Simulation summary

## HfZr2N3 (hafnium zirconium nitride) (space group P-3m1), (10-10) face, 11.0 Å slab
PET-OMat-S (machine-learned potential) results
surface energy: 2.27 J/m^2

## GeSiC2 (space group P3m1), N_C (next to 3 Si), sublattice concentration 1/18
PBE+D3(BJ) results
cell parameter a: 3.170 Å
⟨d⟩ from the doped site to its 3 NNs: 1.825 Å

## ZrRuN2 (space group R-3m), (11-20) surface, 9.9 Å film
MACE-MPA-0 (machine-learned potential) results
surface energy: 1.44 J/m^2

## Al6Te2SSe3, two-dimensional crystal
PET-MAD-S 1.6+D3(BJ) (machine-learned potential) results
remark: doubtful: the cell and its end members may not have kept one structure
ΔE_mix vs. isostructural 2D Al2TeSe and 2D Al2SSe: -9.752 meV atom⁻¹

## In2GaPAs2 (space group P3m1), (11-20) surface, 6.2 Å film
HSE results
ionization energy: 5.42 eV

## lithium tetrafluoroaluminate, (110) thin film, t ≈ 9 Å, outermost F atoms replaced with H
GGA-PBEsol results
ionization energy: 7.54 eV

## intermetallic AgNiAl (space group I4mm), Co_Ni, sublattice concentration 1/9
r²SCAN results
remark: doubtful: it includes the strain energy of another functional's geometry
substitutional energy: 0.54 eV

## In5GaTe2Se4 (space group Cm), two-dimensional crystal, 2-layer
r²SCAN+rVV10 results
reciprocal of the direction-averaged inverse hole effective mass: 1.440 mₑ

## MnNbC2 (space group P63/mmc), (10-10) surface, 12.2 Å film
GGA-PBE results
remark: doubtful
electronic DOS in a window of about ±0.2 eV centered on the Fermi energy: 0.539 states/eV per atom

## B20 CoSi (space group P213), Cu substituting for Co, 1 in 16
GGA-PBEsol results
cell parameter a: 4.411 Å
⟨d⟩ from the doped site to its 13 NNs: 2.546 Å
change in cell volume per atom: 0.847 %

## silver indium telluride(11-20) (space group R-3m), 8.4 Å slab
GGA-PBEsol results
calculated bandgap energy: 0.00 eV
expt.: bulk AgInTe2 (I-42d): band gap = 1.04 eV

## intermetallic PtPd(110) (space group I41/amd), 9.8 Å slab
GGA-PBE results
mean NN distance: 2.699 Å
vertical distance between the film's topmost and bottommost nuclei: 8.361 Å
separation of the closest pair of atoms: 2.645 Å

## YSc3InN5 (yttrium scandium indium nitride) (space group Imm2)
PET-OMAD-S (machine-learned potential) results
Hill shear modulus: 123.7 GPa
VRH Young's modulus: 303.4 GPa
ν_VRH: 0.226
polycrystalline longitudinal sound velocity: 7.886 km s⁻¹
isotropic aggregate V_S: 4.691 km s⁻¹
Debye temperature (elastic): 674.1 K

## NbMo3C2N2 (space group P3m1), B_C (next to 6 Mo), sublattice concentration 1/8
PET-OMAD-S (machine-learned potential) results
substitutional energy: 0.20 eV

## intermetallic Pt2Ni3(001) (space group C2/m), 12.6 Å slab
GGA-PBE results
magnetization M: 0.59 μ_B/atom

## Sc3Al2N5 (scandium aluminum nitride) (space group I4/mmm)
GGA-PBEsol results
V/N: 10.2 Å³/atom

## InGaSc2O6 (indium gallium scandium oxide) (space group Cm)
MACE-MPA-0 (machine-learned potential) results
E_f: -2.69 eV/atom

## GdFe2Sb2 (gadolinium iron antimonide) (space group I4/mmm)
GGA-PBE results
magnetization M: 2.48 μ_B/atom

## magnesium telluride, (10-10) thin film, ~7 Å thick
LDA results
calculated E_g (direct): 1.764 eV

## HfTiSiGeO8 (space group I-4m2)
SevenNet-l3i5 (machine-learned potential) results
V/N: 10.9 Å³/atom

## BiSb3Se3Te3 (space group Cm), two-dimensional crystal, 1-layer-thick film
PBE0@PBE results
ionization energy: 5.70 eV

## intermetallic Mg5In(10-10) (space group P-62m), 9.6 Å slab
r²SCAN results
work function Φ: 3.57 eV

## O3-NaRhO2 (space group R-3m)
GGA-PBEsol results
cell parameter a: 3.121 Å
lattice constant c: 15.23 Å
volumetric mass density: 6.125 g/cm^3
mean NN distance: 2.137 Å
separation of the closest pair of atoms: 2.059 Å
expt.: a = 3.097, c = 15.527 Å (diffraction)

## Cs2LiGaH4F2 (space group C2/m)
HSE06+D3(BJ) results
calculated bandgap energy: 3.61 eV